According to r²SCAN, magnesium silicon nitride in P3m1, No. 156 (remark: without LO-TO splitting) has a highest zone-center phonon frequency of 1058 cm⁻¹. In experiments on MgSiN2 (wurtzite-derived orthorhombic, Pna21), the highest zone-centre phonon is 1026 cm⁻¹ (powder, Raman).
According to EAM (force field), MoSi2-type Zr2Pd (remark: without LO-TO splitting) has a highest zone-center phonon frequency of 182 cm⁻¹.
At the PBEsol level, CsLuO2 in P63/mmc, No. 194 (cell parameters taken from RbLuO2) (remark: without LO-TO splitting) shows a highest zone-center phonon frequency of 515 cm⁻¹.
At the r²SCAN level, YRh2Sn in I4/mmm, No. 139 (shear strain of +3% between the [110] and [001] directions) (remark: without LO-TO splitting) shows a highest zone-center phonon frequency of 211 cm⁻¹.
According to GAM, SrRu2O6 in P-31m (+1.6% biaxial strain in the (10-10) plane, other dimensions held) (remark: without LO-TO splitting) has a highest zone-center phonon frequency of 607 cm⁻¹. In experiments on unstrained SrRu2O6 (layered hexagonal, Ru honeycomb, P-31m), the highest zone-centre phonon is 632.5 cm⁻¹ (powder, 300 K, polarized Raman).
At the r²SCAN level, Mg2V2O7 in C2/m (-1.5% biaxial strain in the (100) plane) (remark: without LO-TO splitting) shows a highest zone-center phonon frequency of 947 cm⁻¹.
At the HSE06 level, Pd5ZnAs in P4/mmm, No. 123 (remark: without LO-TO splitting) shows a highest zone-center phonon frequency of 241 cm⁻¹.
According to PBEsol, HfTi2Fe3Al6 in Imm2, No. 44 (cell parameters taken from HfTi2Ru3Al6) (remark: without LO-TO splitting) has a highest zone-center phonon frequency of 380 cm⁻¹.
According to r²SCAN, InAl4Sb5 in I-4, No. 82 (remark: without LO-TO splitting) has a highest zone-center phonon frequency of 310 cm⁻¹.
According to MACE-MPA-0 (machine-learned potential), Si7C in Amm2, No. 38 (shear strain of +1.12% between the [100] and [001] directions) (remark: without LO-TO splitting) has a highest zone-center phonon frequency of 507 cm⁻¹.
According to r²SCAN, Pd3Cu5 in Cmmm, No. 65 (remark: without LO-TO splitting) has a highest zone-center phonon frequency of 242 cm⁻¹.
At the EAM (force field) level, TaPt in P4/nmm, No. 129 ((100) biaxial strain, ε = -3%) (remark: without LO-TO splitting) shows a highest zone-center phonon frequency of 146 cm⁻¹.
At the HSE06 level, TaNb2Ti2Mo in Cmmm, No. 65 (remark: without LO-TO splitting) shows a highest zone-center phonon frequency of 193 cm⁻¹.
According to HSE06, CuRh2Al in Fm-3m, No. 225 (remark: without LO-TO splitting) has a highest zone-center phonon frequency of 301 cm⁻¹.
At the PET-MAD-S 1.6 (machine-learned potential) level, CuBiOTe in P4/nmm, No. 129 (+0.75% strain applied along the [100] axis) (remark: without LO-TO splitting) shows a highest zone-center phonon frequency of 380 cm⁻¹.
At the MACE-MPA-0 (machine-learned potential) level, YCu in P63/mmc, No. 194 (remark: without LO-TO splitting) shows a highest zone-center phonon frequency of 221 cm⁻¹.
At the MACE-MPA-0 (machine-learned potential) level, Sc5SbP4 in Immm, No. 71 (cell parameters taken from Y5SbP4) (remark: without LO-TO splitting) shows a highest zone-center phonon frequency of 264 cm⁻¹.
According to PBEsol, KGaSi in P-6m2, No. 187 (remark: without LO-TO splitting) has a highest zone-center phonon frequency of 369 cm⁻¹.
According to PET-OMAD-S (machine-learned potential), Cd5ZnSeS3Te2 in Cm, No. 8 ((010) biaxial strain, ε = -2%) (remark: without LO-TO splitting) has a highest zone-center phonon frequency of 300 cm⁻¹.
According to PBEsol, Pt2Cu5Ni in I4/mmm, No. 139 ((100) biaxial strain, ε_∥ = +2%, ε_⊥ = 0) (remark: without LO-TO splitting) has a highest zone-center phonon frequency of 242 cm⁻¹.
At the PBEsol level, BaCuYSe3 in P21/m, No. 11 (remark: without LO-TO splitting) shows a highest zone-center phonon frequency of 208 cm⁻¹.
According to PBEsol, Cd5Hg3S8 in P3m1, No. 156 ((0001) biaxial strain, ε = -3%) (remark: without LO-TO splitting) has a highest zone-center phonon frequency of 308 cm⁻¹.
At the r²SCAN level, Cd3HgTl4Cl4 in I-42m, No. 121 ((001) biaxial strain, ε = -1.2%) (remark: without LO-TO splitting) shows a highest zone-center phonon frequency of 114 cm⁻¹.
According to PBEsol, TlCu2InCl6 in R-3, No. 148 (P = 1 GPa) (remark: without LO-TO splitting) has a highest zone-center phonon frequency of 293 cm⁻¹.
At the r²SCAN level, Pt2ZnGa2 in P-3m1, No. 164 (remark: without LO-TO splitting) shows a highest zone-center phonon frequency of 221 cm⁻¹.
According to LDA, KMgBiBr6 in P312, No. 149 (remark: without LO-TO splitting) has a highest zone-center phonon frequency of 250 cm⁻¹.
At the r²SCAN level, Nb5Mo3 in P4/mmm, No. 123 ((100) biaxial strain, ε_∥ = +2%, ε_⊥ = 0) (remark: without LO-TO splitting) shows a highest zone-center phonon frequency of 232 cm⁻¹.
At the LDA level, GeSb2S4 in R-3m, No. 166 ((0001) biaxial strain, ε = -3%) (remark: without LO-TO splitting) shows a highest zone-center phonon frequency of 308 cm⁻¹.
According to vdW-DF3-opt2, CdSn in Pm-3m, No. 221 (cell parameters taken from InSn) (remark: without LO-TO splitting) has a highest zone-center phonon frequency of 70 cm⁻¹.
At the HSE06 level, In3AlAs2Sb2 in Cmm2, No. 35 (-1% strain applied along the [010] axis) (remark: without LO-TO splitting) shows a highest zone-center phonon frequency of 314 cm⁻¹.
At the PET-OMat-S+D3(BJ) (machine-learned potential) level, arsenic(III) selenide in Pnma, No. 62 (remark: without LO-TO splitting) shows a highest zone-center phonon frequency of 262 cm⁻¹.
At the PET-OMAD-S (machine-learned potential) level, Be5CdTe6 in P31m (remark: without LO-TO splitting) shows a highest zone-center phonon frequency of 481 cm⁻¹.